Simulation summary

When a (11-20)-oriented surface of InGaF6 (R-3) (5.2 Å thick film) is calculated with DFT (LDA) (remark: doubtful: it includes the strain energy of another functional's geometry), the specific surface energy is 0.90 J m-2.

When the (010) surface of CsInBr3 (P-1) (7.5 Å film) is calculated with hybrid DFT (HSE06), the specific surface energy is 0.09 J m-2.

When a (010)-oriented surface of CaZr5N6 (C2/m) (4.9 Å thick film) is calculated with DFT-PBEsol (remark: doubtful), the density of electronic states g(E) within roughly 0.2 eV on either side of the Fermi level is 0.376 states/eV per atom.

When Ag3ZnIn3 (P63/mmc) is calculated with hybrid DFT (HSE06), the density of electronic states g(E) within roughly 0.4 eV on either side of the Fermi level is 0.278 states/eV per atom.

We ran AM05 on Y4CSn2 (I4/mmm) (remark: doubtful: it includes the strain energy of another functional's geometry) and found that its formation energy is -0.73 eV atom⁻¹.

When the (100) surface of Mn2ZrGe2 (I4/mmm) (7.5 Å film) is calculated with DFT (LDA), the density of electronic states g(E) within roughly 0.2 eV on either side of the Fermi level is 1.063 states/eV per atom, the spin polarisation near the Fermi level is -16.51 % and the highest spin moment of any atom is 4.018 μ_B.

We ran DFT (r2SCAN) on CuGa3Ge (P3121) and found that its ρ_calc is 6.790 g cm⁻³, its average distance from each atom to its closest neighbor is 2.483 angstrom, its unit-cell parameter a is 6.038 angstrom, its unit cell dimension c is 8.023 angstrom, its average distance from Ge to its 8 nearest neighbors is 2.764 angstrom and its average distance from Ga to its 8 nearest neighbors is 2.733 angstrom.

We ran SOGGA on La2CoCrO6 (R-3) and found that its computed energy of the lowest unoccupied state relative to the highest occupied state is 0.143 eV.

We ran CHGNet 0.3.0 (machine-learned potential) on niobium monoxide (Pm-3m) and found that its volume per atom is 12.9 Å3/atom. Experimentally, it has a volume of 12.44 Å³/atom (diffraction).

When a (10-10)-oriented surface of MgHf2Ni4Al (P-3m1) (10.7 Å thick film) is calculated with MACE-MPA-0 (machine-learned potential), the specific surface energy is 2.20 J m-2.

When antimony at the carbon position (site 1 of 3) in Cu2C3S3 (P-1) (1 out of 12) is calculated with DFT (r2SCAN), the mean distance between the dopant and its 2 nearest neighbours is 2.114 angstrom and the volumetric strain based on volume per atom is 8.523 %.

We ran r2SCANh on a neutral arsenic vacancy defect in KAsS3 (P21) (30 atoms/cell) and found that its computed energy of the lowest unoccupied state relative to the highest occupied state is 0.861 eV, its total spin magnetic moment of the cell is 1 μ_B and its highest spin moment of any atom is 0.310 μ_B.